formula  space group  case  observed  method  result
Ag$_3$In$_3$Bi$_2$ intermetallic  Pmm2  at 4 GPa  -  LAK  electronic DOS in a window of about ±0.2 eV centered on the Fermi energy 0.381 states/eV per atom
O$_8$SiZr$_3$  P2/m  at 10 GPa  -  PBE0@PBE  calculated direct band gap 5.525 eV
barium cadmium phosphide (BaCd$_2$P$_2$)  P$\bar{3}$m1  at 6 GPa  BaCd2P2 (P-3m1) at ambient pressure: a = 4.402 Å (powder, Guinier X-ray diffraction)  PBEsol  lattice parameter a 4.260 Å; lattice constant c 7.232 Å; theoretical density 6.197 g/cm³; average nearest-neighbor distance 2.683 Å; mean Ba-site bond distance (CN = 6) 3.098 Å
titanium arsenide (TiAs)  Fm$\bar{3}$m  -  -  PET-MAD-S 1.6 (machine-learned potential)  volume per atom 17.4 Å3/atom